When NiPS$_3$ (space group C2/m, monoclinic) (+0.75% isotropic strain within the (001) plane) is calculated with LDA+U, the largest atomic spin magnetic moment is 1.505 Bohr magnetons. As measured, unstrained NiPS3 (monoclinic layered honeycomb, C2/m) has an ordered moment of 1.05 μB (for Ni, quoted from earlier experiment).